We ran optB88-vdW on a freestanding sheet of orthorhombic WMoTe4 (No. 31) (1 ML) (remark: doubtful: it includes the strain energy of another functional's geometry) and found that its formation enthalpy is 0.02 eV per atom.
We ran PW91 on FeB-type YPt and found that its formation enthalpy is -1.30 eV per atom. Experimentally, it has a formation enthalpy of -1.078 eV/atom (powder, direct synthesis calorimetry at 1473 K).
When trigonal W4Se5Te3 (No. 156) is calculated with PBE+D3(BJ), the formation enthalpy is -0.35 eV per atom.
When Sn2GeSiO8 (P-1) is calculated with PBE (remark: doubtful: it includes the strain energy of another functional's geometry), the formation enthalpy is -1.79 eV per atom.
We ran PBEsol on rhombohedral GaAlO3 (No. 148) (remark: doubtful: it includes the strain energy of another functional's geometry) and found that its formation enthalpy is -2.51 eV per atom.
We ran PBEsol on trigonal HgMg3S2Se2 (No. 156) and found that its formation enthalpy is -1.01 eV per atom.
We ran rev-vdW-DF2 on a freestanding sheet of monoclinic SnGeSb4Te8 (No. 10) (1 ML) and found that its formation enthalpy is -0.10 eV per atom.
When CdNiSe2 (R3m) is calculated with PBEsol (remark: doubtful: it includes the strain energy of another functional's geometry), the formation enthalpy is -0.21 eV per atom.
When a freestanding sheet of monoclinic Hf3TiSe8 (No. 12) (1 ML) is calculated with r2SCAN+SOC (remark: doubtful: it includes the strain energy of another functional's geometry), the formation enthalpy is -1.46 eV per atom.
When monoclinic Sn2S3Se (No. 8) is calculated with r2SCAN+D3(BJ), the formation enthalpy is -0.54 eV per atom.
We ran LDA on hexagonal TaSi (No. 194) and found that its formation enthalpy is 0.29 eV per atom.
We ran PET-OMat-S (machine-learned potential) on AuCuSb2 (P-3m1) and found that its formation enthalpy is -0.03 eV per atom.
When tetragonal LuOs2Si2 (No. 139) is calculated with r2SCAN (remark: doubtful: it includes the strain energy of another functional's geometry), the formation enthalpy is -0.75 eV per atom.
When WMoS3Se (Cm) is calculated with PBE+D3(BJ), the formation enthalpy is -0.89 eV per atom.
When orthorhombic Cu2WS2Se2 (No. 35) is calculated with optB88-vdW (remark: doubtful: it includes the strain energy of another functional's geometry), the formation enthalpy is -0.39 eV per atom.
We ran r2SCAN on monoclinic SnGe2N4 (No. 6) and found that its formation enthalpy is 0.04 eV per atom.
We ran PBE on hexagonal NaScAg2P2 (No. 189) and found that its formation enthalpy is -0.56 eV per atom.
When SrHfO3 (P4/mbm) is calculated with r2SCAN, the formation enthalpy is -3.64 eV per atom. Experimentally, SrHfO3 (monoclinic) has a formation enthalpy of -1783.6 kJ/mol (298 K).
We ran r2SCAN on orthorhombic Na2PdAs2 (No. 63) (remark: doubtful: it includes the strain energy of another functional's geometry) and found that its formation enthalpy is -0.53 eV per atom.
We ran r2SCAN+rVV10 on Cs2AgVO4 (Cmc21) (remark: doubtful: it includes the strain energy of another functional's geometry) and found that its formation enthalpy is -2.05 eV per atom.
We ran PBE on LiNbO3-type ZnGeO3 (R3c) and found that its formation enthalpy is -1.43 eV per atom.
We ran LAK on hexagonal Zr2Ti3Nb (No. 187) (remark: doubtful: it includes the strain energy of another functional's geometry) and found that its formation enthalpy is 0.15 eV per atom.
When orthorhombic Ti4W2NbMoSi8 (No. 38) is calculated with LAK (remark: doubtful: it includes the strain energy of another functional's geometry), the formation enthalpy is -0.24 eV per atom.
When MgZnGeO4 (Imma) is calculated with r2SCAN (remark: doubtful: it includes the strain energy of another functional's geometry), the formation enthalpy is -2.13 eV per atom.
When trigonal Ba2PbTi3O9 (No. 156) is calculated with PBE, the formation enthalpy is -2.83 eV per atom.
When tetragonal Hf4Sn2SiGeO16 (No. 115) is calculated with PW91 (remark: doubtful: it includes the strain energy of another functional's geometry), the formation enthalpy is -2.68 eV per atom.
We ran PBEsol on orthorhombic barium sulfite (BaSO3) (No. 62) and found that its formation enthalpy is -2.27 eV per atom. Experiment gives BaSO3 (P21/m) a formation enthalpy of -282.5 kcal/mol (298 K).
When rhombohedral SnZnSe2 (No. 160) is calculated with LDA (remark: doubtful: it includes the strain energy of another functional's geometry), the formation enthalpy is -0.37 eV per atom.
We ran r2SCAN+D3(BJ) on monoclinic Bi3SbTe6 (No. 8) and found that its formation enthalpy is -0.23 eV per atom.
When a freestanding sheet of rhombohedral Sb2SeTe2 (No. 160) (1 ML) is calculated with PBE+D3(BJ), the formation enthalpy is -0.07 eV per atom.
When rhombohedral TiVO3 (No. 161) is calculated with LDA (remark: doubtful: it includes the strain energy of another functional's geometry), the formation enthalpy is -2.97 eV per atom.
When orthorhombic Mg2BeB2O6 (No. 34) is calculated with PW91 (remark: doubtful: it includes the strain energy of another functional's geometry), the formation enthalpy is -2.63 eV per atom.